Calculated properties

K2S3 in Cmc2_1 was studied in r2SCAN+rVV10, where its atomic volume equals 26.3 Å3/atom. Measurements on K2S3 (Cmc21) find a volume of 27.08 Å³/atom (diffraction).

Within r²SCAN, Cu2SiSe3 in Cc is found to have an atomic volume of 20.7 Å3/atom.

HfZr2CdB4 in P-6m2 was studied in r²SCAN, where its ρ_calc equals 8.13 g/cc, its formation energy with respect to competing phases equals 25 meV atom⁻¹, its energy of cohesion equals 6.26 eV/atom and its DOS at EF equals 0.37 per eV per atom.

Within HSE06 with spin-orbit coupling, Rb2Zn3Te4 in Ibam is found to have a HSE06 band gap including spin-orbit coupling of 2.38 eV, a HSE06 spin splitting at the valence band maximum of 0.000 meV, a Rashba parameter at the valence band maximum (HSE06) of 0.00 eV Å, a HSE06 spin splitting at the conduction band minimum of 0.000 meV, a HSE06 Rashba coefficient αR at the CBM of 0.00 eV Å and a ΔE_valley (VBM, HSE06) of 0.000 meV.